Simulation summary

compound & space group & system & functional & remark & result & lab value \\
\hline
PtHfS$_{2}$Te$_{2}$ & - & 2D slab, +1.5% uniaxial strain along the shortest lattice vector & PET-OMat-S (machine-learned potential) & - & E$_{strain}$ 1.558 meV/atom; uniaxial stress (tension positive) 0.876 N/m & - \\
InGe & Pm$\bar{3}$m & - & SCAN & - & volume per atom 21.9 Å3/atom & - \\
cubic TiPbO$_{3}$ & Pm$\bar{3}$m & Pmmm prior to relaxation & SevenNet-l3i5 (machine-learned potential) & - & volume per atom 12.5 Å3/atom & TiPbO3 (P4mm): volume 12.66 Å³/atom (90 K, diffraction) \\
epsilon-Mn & - & - & DFT (PBE) & - & calculated density 8.526 g/cm3; average nearest-neighbor distance ⟨d$_{NN}$⟩ 2.467 Å; a 2.480 Å; c-axis length 4.019 Å; average distance from the Mn site to its 12 nearest neighbors 2.473 Å & Mn (α, complex cubic, I-43m): density 7.4 g/cm³ \\
H$_{4}$SnN$_{2}$F$_{2}$ & C2/m & - & rev-vdW-DF2 & - & calculated direct gap E$_{g}$,dir 3.075 eV & - \\
TaTe2 & R-3m & +3% uniaxial strain along [11-20] & DFT (LDA) & - & volume per atom 26.1 Å3/atom & unstrained TaTe2 (C2/m): volume 26.32 Å³/atom (diffraction) \\
TaNbN2 & P-6m2 & - & PET-OMAD-S (machine-learned potential) & without LO-TO splitting & highest optical phonon frequency at Γ 664 cm⁻¹ & - \\
BN & F$\bar{4}$3m & uniaxially strained by -2.4% along [110] & GW (G₀W₀@PBE) & - & calculated direct gap E$_{g}$,dir 10.56 eV & BN (hexagonal (layered), P63/mmc): smallest direct gap 6.42 eV (film, 300 K, photocurrent excitation spectroscopy) \\